Computed values

r²SCAN+rVV10 gives the (110) surface of ZrRuH3 in Pm-3m (remark: perhaps lowered by a distortion) a surface energy of 0.31 J/m2. DFT (r2SCAN) gives Y4Al2O9 in No. 14 a volume of 13.6 Å³/atom. When it is measured, the volume is 13.60 Å³/atom (293 K, diffraction). G0W0@r²SCAN gives CaGeSe2 in No. 6 (start: r²SCAN) a least direct gap by G0W0 from r2SCAN of 1.25 eV and an excess of the least direct gap over the band gap by G0W0 from r2SCAN of 0.00 eV. DFT (r2SCAN) predicts that YAlO3 perovskite has a calculated band gap of 6.26 eV.